| compound | symmetry | system | experimental value | theory | remark | result |
|---|---|---|---|---|---|---|
| Nb₅Cu | P2/m, monoclinic | - | - | HISS+SOC | - | near-Fermi-level density of states (DOS, window half-width ≈ 0.4 eV) 0.811 states/eV per atom |
| Ag₂CuNTe₄ | P4̄2₁m, tetragonal | - | - | HSE06 | - | near-Fermi-level density of states (DOS, window half-width ≈ 0.4 eV) 0.216 states/eV per atom |
| NbW₂Mo(010) surface | Immm, orthorhombic | 4.5 Å thick film | - | MS0 | - | work function 4.4 eV |
| MgC₂(110) surface | P4₂/mnm, tetragonal | 13.9 Å thick film | - | r²SCAN+rVV10 | - | surface energy σ 0.9 J/m² |
| RbHgBiBr₆(112̄0) surface | P312, trigonal | 14.6 Å thick film | - | PBEsol | - | computed min. direct gap 2.616 eV |
| Pd₂Sn₂Te₅Se₃ | P1, triclinic | - | - | r2SCAN | doubtful: it includes the strain energy of another functional's geometry | formation enthalpy -0.2 eV atom⁻¹ |
| Pd3AuSn | C2/c | (001) surface, 6.9 Å film | - | r2SCAN | - | average nearest-neighbor distance 2.738 Å; film thickness (nucleus to nucleus) 4.806 Å; shortest nearest-neighbor distance 2.692 Å |
| Ti₄Co₇Ge₃Si₃ | R3m, rhombohedral | copper replacing cobalt (Cu_Co) (12-fold site), site fraction 1/14 | - | LDA | doubtful: it includes the strain energy of another functional's geometry | ΔE_sub 1.2 eV |
| Mg₁₄YSn | Amm2, orthorhombic | - | - | LDA | - | near-Fermi-level density of states (DOS, window half-width ≈ 0.4 eV) 0.408 states/eV per atom |
| HfZr₃CN₃ | P4mm, tetragonal | tungsten replacing zirconium (W_Zr) (next to 6 N), site fraction 1/12 | - | PBEsol | - | near-Fermi-level density of states (DOS, window half-width ≈ 0.4 eV) 0.303 states/eV per atom |
| MnRuCoGa | F-43m | (110) surface, 8.2 Å film | - | PBEsol | - | near-Fermi-level density of states (DOS, window half-width ≈ 0.2 eV) 0.996 states/eV per atom; spin polarization near the Fermi level 39.74 %; maximum local spin moment 3.013 μ_B |
| BiInTe₃ | P2₁/m, monoclinic | nanosheet, 2-layer slab | - | HISS | - | IP 5.6 eV |
| TaMoS₂Se₂ | P2/m, monoclinic | nanosheet, 3-layer slab | - | r²SCAN+D3(BJ) | - | near-Fermi-level density of states (DOS, window half-width ≈ 0.2 eV) 0.475 states/eV per atom |
| SrZn3Ga9 | P-1 | - | - | PBEsol | - | near-Fermi-level density of states (DOS, window half-width ≈ 0.4 eV) 0.348 states/eV per atom |
| Sc4OsCl4 | C2/c | - | - | PBEsol | - | atomic volume 21 Å^3/atom |
| HfGeO₄ | I4₁/a, tetragonal | barium replacing hafnium (Ba_Hf), site fraction 1/4 | - | PBEsol | - | net spin magnetic moment per cell 2 μ_B; maximum local spin moment 0.197 μ_B |
| Sb₄Te₃ | R3̄m, rhombohedral | manganese replacing antimony (Mn_Sb) (6-fold site), site fraction 1/28 | - | CAM-B3LYP | - | net spin magnetic moment per cell 6 μ_B; maximum local spin moment 4.620 μ_B |
| BaSrRu₂O₆ | Imm2, orthorhombic | - | - | LDA | doubtful: it includes the strain energy of another functional's geometry | formation enthalpy -2.1 eV atom⁻¹ |
| Sc2In4Te3S5 | Pm | - | - | LDA | - | computed bandgap 0.0 eV |
| TaW2Mo2 | R-3m | V substituting for W, 1 in 14 | - | PET-OMAD-S (machine-learned potential) | - | ΔE_sub -0.2 eV |
| In₂HfCl₂Br₄ | C2/m, monoclinic | - | - | PBEsol | doubtful | average electron effective mass 1.26 mₑ |
| Zr₄Bi₃ | I4̄3d, cubic | tin replacing bismuth (Sn_Bi), site fraction 1/12 | - | PBEsol | - | near-Fermi-level density of states (DOS, window half-width ≈ 0.4 eV) 0.758 states/eV per atom |
| La₂Ni₄AuSb₃ | P4̄m2, tetragonal | silver replacing gold (Ag_Au), site fraction 1/4 | - | r2SCAN | - | a-axis lattice constant 4.444 Å; lattice parameter c 10.00 Å; doped-site bond distance d_avg, averaged over the 4 nearest neighbours 2.559 Å; ΔV_atom/V_atom -0.023 % |
| MgRuAs(101̄0) surface | P6̄2m, hexagonal | 11.6 Å thick film | - | rMS-RPBEl | - | work function 4.1 eV |
| Li2CaI4 | C2/m | (110) surface, 17.3 Å film | - | PBEsol | - | surface energy σ 0.2 J/m² |
| B-V₂O₅ | C2/c, monoclinic | rhodium replacing vanadium (Rh_V), site fraction 1/8 | - | r2SCAN | - | net spin magnetic moment per cell 2 μ_B; maximum local spin moment 0.771 μ_B |
| Rb₂PuCl₆(101̄0) surface | P3̄m1, trigonal | 18.8 Å thick film | - | HSE06 | - | magnetization M 0.4 μB per atom |
| MnNi₂(001) surface | I4₁/amd, tetragonal | 10.8 Å thick film | - | MEAM (force field) | - | surface energy σ 1.8 J/m² |
| AuRhO₂(101̄0) surface | P6₃/mmc, hexagonal | 8.0 Å thick film | - | HSE06 | - | surface energy σ 1.1 J/m² |
| Hf₂ZrN₄ | Cmcm, orthorhombic | neutral nitrogen vacancy (V_N) (next to 3 Hf and 2 Zr), supercell of 42 atoms | - | HSE06 | doubtful | net spin magnetic moment per cell 0.000 μ_B; maximum local spin moment 0.000 μ_B |
| Mg₂ScAs₂ | P3̄m1, trigonal | - | - | PBEsol | - | computed bandgap 0.0 eV |
| rocksalt ScS | - | - | volume 17.23 Å³/atom (diffraction) | LDA | - | atomic volume 17 Å^3/atom |